Simulation summary

compound, symmetry, system, method, result, expt.
rhombohedral Al2AsSi4Y3Zn2, R3m, -, "r²SCAN, with independent particles", extinction coefficient k of the film at 365 nm 2.73; 365 nm refractive index (RI) of the film 3.21, -
rhombohedral As5Sc7Te2, R-3m, spin-orbit: if heavy, "Ziman's formula (on r²SCAN's electron-phonon coupling, with PBEsol's spin-orbit correction)", "temperature coefficient of the phonon-limited resistivity at 300 K (r2SCAN, with any spin-orbit correction) 0.385 % per K", -
triclinic B11Be5FLa4O27, P1, -, "r²SCAN, static, by perturbation theory", maximum static SHG coefficient for parallel polarizations 2.12 pm/V; static powder d_eff 1.35 pm/V, -
monoclinic Ga2IrNb3O12, P2_1/c, -, DFT-r2SCAN, ΔEf -2.3 eV per atom, -
B2 NiAl, Pm-3m, -, "r²SCAN, from the Fermi surface", average unscreened plasma frequency 7.34 eV, -
tetragonal Ba2O4Y (001) surface, I4/mmm, -, DFT-r2SCAN, valence band maximum below the vacuum level 3.9 eV, -
rhombohedral Au3Pt9Sb16Y3Zr9, R3m, -, DFT-r2SCAN, ΔEf -0.8 eV per atom, -
cubic CrFe8Sb8V7, F-43m, -, DFT-r2SCAN, ΔEf -0.1 eV per atom, -
In2Al3Sb5, Cmc21, -, r²SCAN+rVV10, shear modulus 28 GPa; tensile modulus 70 GPa, -
B2 AgF, -, -, DFT-HSE06, calculated smallest direct gap 2.28 eV, "AgF (Fm-3m): smallest direct gap = 4.63 eV (single crystal, direct transition at zone centre)"
CdAu2SnS4, P-42c, -, DFT-r2SCAN, total magnetic moment per atom 0.0 μ_B/atom, -
orthorhombic Hg2PoSe (010) surface, Cmmm, -, r²SCAN+rVV10, E_surf 0.2 J/m², -
tetragonal Hf2HgOs5Ti4, P4/mmm, -, DFT-PBEsol, shear modulus 95 GPa; tensile modulus 246 GPa, -
orthorhombic BCoW, Pnma, -, DFT-PBEsol, ΔEf -0.5 eV per atom, -
Ba6IrPt, R3, -, DFT-r2SCAN, ΔEf -0.4 eV per atom, -
hexagonal AlNbO3, P-6m2, -, "r²SCAN+rVV10 with independent particles and HSE06's gap, at 589 nm", birefringence Δn at 589 nm for a photon energy below the direct gap 1.274; index of refraction at λ = 589 nm (if hν is below the direct bandgap) 2.97, -
cubic Ca3O4V, Pm-3m, "temperature: 300, mass of: Ca, mass: 173.0", "Boltzmann equation in PET-OMat, on a structure that the potential relaxed and DFT didn't, with Ca's mass set to 173", "off-diagonal share of the phonon thermal conductivity at 300 K (BTE, machine-learned force field, mass of one atomic species changed) 2.24 %; 4ph share of the total scattering rate of heat-carrying phonons at 300 K (phonon BTE with an ML potential, mass substitution on one element) 8.0 %; phonon MFP at 50% κL accumulation at 300 K from the MLIP-based BTE with the atomic mass of one element modified 199.2 nm; a-axis lattice thermal conductivity at 300 K (BTE, machine-learned potential, atomic mass of one element modified) 10.18 W/mK; κph,b (300 K, BTE with an ML potential, modified mass for one atomic species) 10.18 W/mK; κ_lat,c (300 K, BTE, ML potential, mass substitution on one element) 10.18 W/mK", -
trigonal AsF6Hg2, P321, -, r²SCAN+rVV10, atomic volume 19 Å³ per atom, -
tetragonal BaSb2, I4/mmm, -, DFT-r2SCAN, atomic volume 38 Å³ per atom, BaSb2 (P21/m): volume = 35.13 Å³/atom (diffraction)
cubic AsRhSe, P2_13, -, DFT-HSE06, calculated smallest direct gap 1.96 eV, -
CaBe3O4, P-62c, -, TASK, calculated difference between the minimum direct gap and the fundamental gap with the TASK functional 0.00 eV, -
monoclinic Ag4Cr3Fe2Na3O16, Cm, -, r²SCAN+U, mass density 4.87 g/cm^3, -
Be2Ge3O8, Pmn21, temperature: 300, DFT-r2SCAN, c-axis lattice thermal conductivity at 300 K from the Boltzmann transport equation with r2SCAN 15.80 W/mK, -
monoclinic LiNiO2, C2/m, temperature: 300, DFT-HSE06, "τ_4ph⁻¹/τ_tot⁻¹ for heat-carrying phonons at T = 300 K (HSE06, Boltzmann equation) 16.0 %; mean free path above which phonons carry half of the heat at 300 K (Boltzmann transport, HSE06) 11.7 nm; κL enhancement of the isotopically pure crystal over natural abundance at 300 K in HSE06 2.2 %", -